DFT results

the titanium niobium vanadium nitride Ti3Nb2VN6 (Amm2, orthorhombic) was studied in PET-OMat-S (machine-learned potential), where its frequency of the lowest Γ-point optical mode (negative values denote imaginary frequencies) equals 150.5 1/cm.
Zn2GaIn3O8 (R-3m) (-1.2% biaxial strain in the (0001) plane) was studied in PET-OMat-S (machine-learned potential), where its volume equals 12.5 Å3/atom.
Within GGA-PBEsol, KLaAsCl (R3m) is found to have a calculated density of 3.849 g/cc, an average nearest-neighbor distance ⟨d_NN⟩ of 3.050 angstrom, a cell parameter a of 4.406 angstrom, a c of 22.21 angstrom and an average distance from the K site to its 6 nearest neighbors of 3.301 angstrom.
Within MACE-MPA-0 (machine-learned potential), Mn6CuAl (P4/mmm) is found to have a c44 of 101.1 GPa, a Poisson's ratio (Hill) of 0.274, a polycrystalline P-wave velocity of 5.282 km s⁻¹, an aggregate shear-wave velocity V_S of 2.947 km s⁻¹ and a Debye temperature (elastic) of 421.3 K.
Within GGA-PBE, the vanadium nickel silicide VNiSi (F-43m, cubic) is found to have a volume of 13.8 Å3/atom.
Within GGA-PBE, the zirconium platinum germanide ZrPtGe (F-43m, cubic) (remark: without LO-TO splitting) is found to have a maximum zone-center phonon frequency (no LO-TO splitting) of 201 1/cm.
Within GGA-PBE, the Ti-Co-Ni-Al compound TiCoNiAl (P4mm, tetragonal) is found to have a magnetic moment per atom of 0.22 μB per atom.
Within GGA-PBE, the tin carbide SnC7 (P-43m, cubic) is found to have a frequency of the lowest Γ-point optical mode (negative values denote imaginary frequencies) of 303.6 1/cm.
the Ni-Cu compound NiCu2 (I4/mmm, tetragonal) (biaxially strained by +1.6% in the (001) plane) was studied in r²SCAN (remark: doubtful), where its electronic density of states near the Fermi level (within about 0.2 eV) equals 0.587 states/eV per atom.
Within r²SCAN, As3 Bi1 Ga4 (Pmm2, orthorhombic) (biaxially strained by +0.75% in the (001) plane) is found to have an electronic density of states near the Fermi level (within about 0.2 eV) of 0.006 states/eV per atom, an energy relative to the unstrained structure of 0.825 meV per atom and an average of the two in-plane principal stresses (tension taken as positive) of 0.775 GPa.
the Mn-Co-Ni compound Mn3Co2Ni7 (P2/m, monoclinic) ((001) biaxial strain, ε_∥ = +1.6%, ε_⊥ = 0) was studied in GGA-PBEsol, where its electronic density of states near the Fermi level (within about 0.4 eV) equals 1.325 states/eV per atom, its spin polarisation in the vicinity of the Fermi level equals 13.36 %, its maximum local spin moment equals 2.850 μB, its energy relative to the unstrained structure equals 8.224 meV per atom and its average of the two in-plane principal stresses (tension taken as positive) equals 7.024 GPa.
In5GaBi6 (P-4m2) was studied in GGA-PBEsol, where its cell parameter a equals 4.873 angstrom, its c equals 14.46 angstrom, its calculated density equals 9.174 g/cc and its average nearest-neighbor distance ⟨d_NN⟩ equals 3.090 angstrom.
Within PBE0@PBE, O3 Si1 Zn1 (Imm2, orthorhombic) (initial space group Imm2) is found to have a theoretical E_gap of 5.27 eV.
BaNiSTe (Pmm2) was studied in GGA-PBEsol, where its first-shell Te bond distance (max.) equals 2.535 angstrom.
Within r²SCAN, the vanadium niobium oxide VNbO4 (P-42_1m, tetragonal) (FM ordering) (remark: doubtful: the gap is so narrow that the bands may be crossed or inverted) is found to have a theoretical E_gap of 0.11 eV.
Within GGA-PBEsol, the zirconium carbide ZrC (P6_3mc, hexagonal) (biaxially strained by -1% in the (0001) plane) is found to have a strain component in the direction normal to (0001) of 1.702 %.
In the lab, WO3 (hexagonal, P6/mmm) shows an optical gap of 3.17 eV (nanostructure, hydrothermal nanosheet film grown with 20% ethanol, UV-Vis Tauc plot). Within revPBE+SOC, hexagonal WO3 (P6/mmm) is found to have a theoretical E_gap of 0.52 eV.
When MoO2 (P42/mnm) is measured, the volume is 11.02 Å³/atom (diffraction). Within r²SCAN, rutile MoO2 (remark: doubtful: the cells may be in different spin or electronic states, so their differences needn't come from the stated change) is found to have a volume of 11.4 Å3/atom.
S5 Se1 Sn6 (P-3m1, trigonal) was studied in GGA-PBE, where its formation enthalpy equals -0.41 eV per atom.
ZrMoSi4 (P2) (-1.6% uniaxial strain along [001]) was studied in SevenNet-l3i5 (machine-learned potential), where its energy relative to the unstrained structure equals 1.840 meV per atom and its stress along the uniaxial loading direction (positive for tension) equals -2.525 GPa.
ordered In0.5Al1.5O3 (R3, rhombohedral) was studied in MACE-MPA-0 (machine-learned potential), where its bulk modulus equals 202 GPa.
Ag2 Mg1 Si1 Te4 (I-4, tetragonal) was studied in HSE06@PBE, where its theoretical E_gap equals 1.65 eV.
ordered Hf1.5Ti1.5N2 (R32, rhombohedral) (at p = 8 GPa) was studied in r²SCAN, where its cell parameter a equals 5.329 angstrom, its c equals 14.77 angstrom, its calculated density equals 10.09 g/cc, its average nearest-neighbor distance ⟨d_NN⟩ equals 2.126 angstrom, its shortest Hf nearest-neighbour distance equals 2.162 angstrom and its first-shell Hf bond distance (max.) equals 2.223 angstrom.
As measured, unstrained KBr (rock salt, Fm-3m) has a band gap of 7.4 eV (mostly low-temperature values). Within PBE+D3(BJ), KBr (Fm-3m) (on the lattice of KI) is found to have a theoretical min. direct gap of 4.114 eV.
the lead cadmium selenide PbCdSe2 (R-3m, rhombohedral) was studied in PET-OMAD-S (machine-learned potential), where its volume equals 25.2 Å3/atom.
Sn4SSe2Te (Pm) (on the lattice of Ge4SSe2Te) was studied in rev-vdW-DF2, where its average nearest-neighbor distance ⟨d_NN⟩ equals 2.710 angstrom and its average distance from the Sn site to its first coordination shell equals 2.719 angstrom.
Within PET-MAD-S 1.6 (machine-learned potential), the hafnium molybdenum nitride HfMo2N3 (P-6m2, hexagonal) (biaxially strained by -1.2% in the (0001) plane) is found to have an energy relative to the unstrained structure of 4.422 meV per atom and an average of the two in-plane principal stresses (tension taken as positive) of -5.700 GPa.
B7 P8 Sc1 (Imm2, orthorhombic) was studied in PBE+D3(BJ), where its electronic density of states near the Fermi level (within about 0.4 eV) equals 0.219 states/eV per atom.
Within GGA-PBEsol, Ge1 O6 Si2 (C2, monoclinic) (biaxially strained by +2.25% in the (001) plane) is found to have an energy relative to the unstrained structure of 2.629 meV per atom and an average of the two in-plane principal stresses (tension taken as positive) of 1.606 GPa.
Experiment gives VN (Fm-3m) a volume of 8.77 Å³/atom (diffraction). rock-salt VN (Fm-3m) was studied in GFN1-xTB (tight binding), where its volume equals 8.3 Å3/atom.
Within PBE+D3(BJ), Bi1 Sb3 Te6 (R3m, rhombohedral) (-2.4% axial strain in the [1-100] direction) is found to have an energy relative to the unstrained structure of 2.978 meV per atom and a stress along the uniaxial loading direction (positive for tension) of -1.226 GPa.
the magnesium lanthanum niobium oxide Mg2LaNbO6 (C2/m, monoclinic) was studied in MACE-MPA-0 (machine-learned potential), where its bulk modulus equals 119 GPa.